| compound | space group | system | lab value | theory | remark | result |
|---|---|---|---|---|---|---|
| Cu₂CdSnTe₄ | Aem2 | - | Cu2CdSnTe4 (stannite, I-42m): density = 6.127 g/cm³ (300 K, X-ray) | DFT (r2SCAN) | - | unit-cell edge length a 8.878 Å; b lattice parameter 8.858 Å; lattice parameter c 12.38 Å; density 5.925 g cm⁻³; ⟨dNN⟩ 2.621 Å |
| Mg₂Nb₃O₈ | C2/m | - | - | DFT (r2SCAN) | - | mean bond length between the Nb site and its 6 nearest neighbours 2.063 Å |
| Zn₂SeO | P4̄m2 | - | - | MVS | - | calculated direct band gap 1.376 eV |
| SbNiF6 | R-3 | at 6 GPa | - | WC | - | magnetic moment per atom 0.17 μ_B/atom |
| ordered Hf₁.₅Ti₀.₅N | Amm2 | - | - | PBEsol+DMFT | - | calculated band gap Eg 0.00 eV |
| MoCo₂Ni | I4̄m2 | - | - | EAM (force field) | - | atomic volume 12.2 Å³ per atom |
| C₂H₆Cl₅SeTa | Cmc2₁ | P = 2 GPa | - | rVV10 | doubtful | electron effective mass m* 3.41 m0 |
| Fe₇Ni₂ | P3̄m1 | - | - | SevenNet-l3i5 (machine-learned potential) | - | Voigt–Reuss–Hill shear modulus 52.55 GPa; Young's modulus E in the Hill approximation 132.6 GPa; elastic constant C11 198.1 GPa; elastic constant C12 58.62 GPa; elastic constant C13 28.73 GPa; elastic constant C33 207.3 GPa |
| Ta₂NbPO₁₀ | Cm | - | - | hybrid DFT (HSE06) | - | calculated band gap Eg 3.72 eV |
| Sb3AsS6 | P21/m | - | - | rev-vdW-DF2 | doubtful: the gap is so narrow that the bands may be inverted | hole effective mass (harmonic mean over directions) 0.569 m0 |
| Cu₂FeAlO₄ | P3̄m1 | biaxial ε∥ = +1%, (101̄0) plane | - | DFT-PBEsol | - | N(E) within ~0.2 eV of EF 0.415 states/eV per atom; spin polarisation in the vicinity of the Fermi level -99.83 %; largest single-site spin moment (m_max) 0.999 Bohr magnetons; direction-averaged in-plane stress σip (positive for tension) 3.822 GPa |
| Pb2In2S3Po2 | P-3m1 | - | - | rVV10 | - | N(E) within ~0.2 eV of EF 0.217 states/eV per atom |
| Sr₂CdPBi | P4/mmm | - | - | PET-MAD-S 1.6 (machine-learned potential) | - | lowest Γ-point phonon frequency excluding acoustic modes (imaginary reported as negative) -51.46 1/cm |
| VRuCoNi | Pmmm | in the unit cell of VRuCoPt | - | DFT-PBEsol | - | magnetic moment per atom 0.30 μ_B/atom |
| Fe₃PtNi₁₂ | P4/mmm | - | - | r²SCAN+rVV10 | - | magnetic moment per atom 1.13 μ_B/atom |
| Cr₂NiAg | P4/mmm | - | - | hybrid DFT (HSE06) | - | magnetic moment per atom 0.00 μ_B/atom |
| Sr₂MgTe₃ | P3̄m1 | P3̄m1 ordered phase, 17% dissimilar pairs | - | hybrid DFT (HSE06) | - | calculated band gap Eg 1.89 eV |
| Sc₂S₂Te | Immm | biaxial ε∥ = +3%, (001) plane | - | DFT-PBEsol | - | hole effective mass (harmonic mean over directions) 0.274 m0; ΔE vs. the undeformed cell 16.70 meV/atom; direction-averaged in-plane stress σip (positive for tension) 3.685 GPa |
| ordered Mg₀.₅Zn₀.₅S | Pmc2₁ | ε_[010] = -3.6%, uniaxial | - | DFT-PBEsol | - | atomic volume 20.6 Å³ per atom |
| ZrSi₅C₆ | P4̄m2 | - | - | DFT (r2SCAN) | doubtful: the cell is unstable against strain in DFT | elastic constant C11 457.2 GPa; elastic constant C12 25.82 GPa; elastic constant C13 129.0 GPa; elastic constant C33 371.0 GPa; elastic constant C44 -146.2 GPa |
| ZrOs₂Sn | Fm3̄m | - | - | hybrid DFT (HSE06) | - | calculated direct band gap 1.204 eV |
| Ag₂B₂SSe₃ | P1 | P1 ordered phase, 50% dissimilar pairs | - | DFT-PBEsol | - | electron effective mass m* 0.35 m0 |
| Ba₃Sc₂Bi₄ | C2/m | biaxial ε∥ = +0.75%, (100) plane | - | GW (G0W0 from PBE) | - | calculated direct band gap 1.129 eV |
| Cd₃HgSeS₃ | Imm2 | - | - | MACE-MPA-0 (machine-learned potential) | - | Voigt–Reuss–Hill shear modulus 13.87 GPa; Young's modulus E in the Hill approximation 37.90 GPa; highest Gamma-point phonon wavenumber of the calculated cell 263.0 1/cm; relative energy vs. Amm2 ordering 2.984 meV/atom; Poisson's ratio (Hill) 0.366; polycrystalline P-wave velocity 3.488 km/s |
| C22H12S4 | P-1 | - | volume = 10.92 Å³/atom (93 K, diffraction) | r²SCAN+D3(BJ) | - | atomic volume 10.7 Å³ per atom |
| YGe₂ | I4₁/amd | biaxial ε∥ = +2%, (001) plane | - | DFT (LDA) | - | N(E) within ~0.2 eV of EF 0.314 states/eV per atom; ΔE vs. the undeformed cell 7.820 meV/atom; direction-averaged in-plane stress σip (positive for tension) 2.986 GPa |
| Ga₃AlN₃P | Ima2 | - | - | HSE12 | doubtful: it includes the strain energy of another functional's geometry | relative energy vs. R3m ordering 19.35 meV/atom |
| Mg₂CdZnTe₄ | I4̄2m | - | - | hybrid DFT (HSE06) | - | calculated direct band gap 2.419 eV |
| YGaN₂ | P3m1 | - | - | DFT (r2SCAN) | - | B0 135 GPa |
| ZrMo3Se2Te6 | P3m1 | - | - | hybrid DFT (HSE06) | doubtful: it includes the strain energy of another functional's geometry | formation energy per atom -0.55 eV per atom |
| Na₂ScRuO₆ | Fm3̄m | - | - | DFT (r2SCAN) | - | N(E) within ~0.2 eV of EF 0.329 states/eV per atom |
| Fe6Si | R-3m | spins ferromagnetic | - | optPBE-vdW | - | magnetic moment per atom 1.75 μ_B/atom |